First-principles data

Crystal  Space group  System  Method  V/N [A^3/atom]  measured
fcc Ti  -  +1.6% biaxial strain in the (111) plane  MEAM (force field)  18  unstrained Ti (P63/mmc): volume 17.66 Å³/atom (diffraction)
CuIrW$_2$  Pmm2  -  PBE  15  -
wurtzite SZn  -  +1% uniaxial strain along [0001]  PW91  21  unstrained SZn (P63mc): volume 19.81 Å³/atom (diffraction)
SeZn  -  -  PET-MAD-S 1.6 (machine-learned potential)  23  volume 22.55 Å³/atom (diffraction)
KS$_2$Y  R-3m  at 4 GPa  PBE  24  KS2Y (R-3m) at ambient pressure: volume 25.54 Å³/atom (293 K, diffraction)
rhombohedral aluminum chloride  R-3c, no. 167  -  PET-OMAD-S (machine-learned potential)  20  AlCl3 (C2/m): volume 22.09 Å³/atom (diffraction)
CoGe$_2$Ni  P4/mmm  -  r2SCAN  12  -
In$_2$Ni  I4/mcm  -  r2SCAN  19  -
L12 TiZn$_3$  -  -  PW91  15  volume 15.20 Å³/atom (diffraction)
galena (PbS)  Fm-3m  +2% biaxial strain in the (001) plane  r2SCAN  28  unstrained PbS (Fm-3m): volume 25.98 Å³/atom (200 K, diffraction)
TiWMoAl  F-43m  -  PET-OMAD-S (machine-learned potential)  15  -
wurtzite Si$_{0.5}$Ge$_{0.5}$  -  -1.6% biaxial strain in the (0001) plane  GFN1-xTB (tight binding)  23  -
ordered CdSe$_{0.75}$S$_{0.25}$  Cm  -  PBEsol  27  -
cubic F$_2$Sr  Fm-3m  -1.2% biaxial strain in the (001) plane  PBE+D3(BJ)  16  unstrained F2Sr (Fm-3m): volume 15.54 Å³/atom (diffraction)
CaPd5  P6/mmm  -  MACE-MPA-0 (machine-learned potential)  19  volume 16.15 Å³/atom (diffraction)
ordered In$_{0.5}$Sc$_{0.5}$N  R3m  -  PBEsol  15  -
B$_6$La  Pm-3m  at 2.5 GPa  r2SCAN  10  B6La (Pm-3m) at ambient pressure: volume 10.26 Å³/atom (diffraction)
ordered Hf$_{0.25}$Zr$_{0.75}$C  Pm-3m  -  PET-OMAD-S (machine-learned potential)  13  -
TlSe-type InSe$_2$Tl  -  -  LDA  26  volume 27.90 Å³/atom (diffraction)
Al$_3$Cu$_2$  P-3m1  -  r2SCAN  15  -
rock-salt BaS  Fm-3m  -0.8% biaxial strain in the (110) plane  CHGNet 0.3.0 (machine-learned potential)  33  unstrained BaS (Fm-3m): volume 32.58 Å³/atom (diffraction)
IrRu  P4/mmm  -  r2SCAN  14  -
LaCu2  P6/mmm  +1.6% uniaxial strain along [0001]  LDA  19  unstrained LaCu2 (P6/mmm): volume 20.81 Å³/atom (diffraction)
Pd  Fm-3m  +1.5% biaxial strain in the (001) plane  WC  15  unstrained Pd (Fm-3m): volume 14.71 Å³/atom (diffraction)